Computed values

When Bi4Au2O9 (#114) is calculated with hybrid DFT (HSE06), the calculated band-gap energy is 2.34 eV.
We ran r2SCANh on LaNF2 (#71) and found that its calculated band-gap energy is 2.23 eV.
When CoPtP4 (#14) is calculated with hybrid DFT (HSE06), the calculated band-gap energy is 0.00 eV.
We ran hybrid DFT (HSE06) on ordered In0.5Al0.5Sb (#122) and found that its calculated band-gap energy is 1.26 eV.
We ran r2SCAN+rVV10 on NaMo3Tc3Te3Se5 (#1) and found that its calculated band-gap energy is 0.75 eV.
We ran hybrid DFT (HSE06) on ordered Ga0.25Al0.75N (#8) and found that its calculated band-gap energy is 4.89 eV. When Ga0.25Al0.75N (alloy, wurtzite, P63mc) is measured, the band gap is 5.25 eV (film, 300 K, deep-UV photoluminescence).
When HfFe (#221) is calculated with DFT (r2SCAN), the calculated band-gap energy is 0.00 eV.
When TlGaO2 (#155) is calculated with hybrid DFT (HSE06), the calculated band-gap energy is 3.17 eV.
We ran hybrid DFT (HSE06) on Y3AgCuAuTe6 (#8) and found that its calculated band-gap energy is 0.79 eV.
When CsRbGa2TaO5(AsO4) (#19) is calculated with DD-r2SCANH with spin-orbit coupling, the calculated band-gap energy is 7.24 eV.
We ran DFT (r2SCAN) on YAlB4 (#65) and found that its calculated band-gap energy is 0.00 eV.
We ran hybrid DFT (HSE06) on PtGeO4 (P2/m) and found that its calculated band-gap energy is 1.41 eV.